Computed values

Calculations on gray As in No. 166 (under 1 GPa pressure) with HSE06+D3(BJ) yield a computed Eg of 0.0 eV. As measured, As (grey amorphous) at ambient pressure has a band gap of 1.2 eV (300 K).
With SCAN, we obtain for Ta2Cr in I4/mmm (+1% uniaxial strain along [110]) a volume per atom of 16 A^3/atom.
Calculations on HgCu2GeS4 in No. 31 (under 12 GPa pressure) with HSE06 hybrid DFT yield a volume per atom of 18 A^3/atom. Experiment gives HgCu2GeS4 (I-42m) at ambient pressure a volume of 19.84 Å³/atom (diffraction).
With MACE-MPA-0 (machine-learned potential), we obtain for Li2CuBiS4 in I-42m a K0 of 39 GPa.
Calculations on Au5La in No. 216 with HSE06 hybrid DFT (remark: without LO-TO splitting) yield a highest optical phonon frequency at Γ of 204 cm-1.
With r2SCAN meta-GGA, we obtain for SrHgS2O8 in R-3 (remark: doubtful) a hole effective mass mh* harmonically averaged over directions of 2.534 m_0.
Calculations on NiCo2Fe4Mn in No. 139 with r2SCAN meta-GGA (remark: without LO-TO splitting) yield a highest optical phonon frequency at Γ of 334 cm-1.
With mBJ, we obtain for Pb4SrSe4S in No. 71 a computed Eg (direct) of 1.514 eV.